At the vdW-DF-cx level, YAg2 [I4/mmm] shows a formation energy of -0.36 eV per atom. Experiment gives it a formation enthalpy of -79.8 kJ/mol (high-temperature direct synthesis calorimetry).